Simulation summary

Formula; Symmetry; System; Theory; Result; measured
iridium phosphide (IrP2); P21/c; -; DFT (r2SCAN); "lattice constant a 5.770 Å; lattice constant b 5.806 Å; lattice constant c 5.870 Å"; a = 5.74, b = 5.79, c = 5.85 Å (powder, on the paper's own axes)
Cr3Si; Pm-3n; Fe substituting for Si, 25% Fe; DFT (r2SCAN); "density of states within about 0.4 eV of the Fermi level 0.695 states/eV per atom; spin polarisation near the Fermi level 1.38 %; net spin moment of the cell 3.78 μB; largest spin moment on one atom 2.593 μB"; -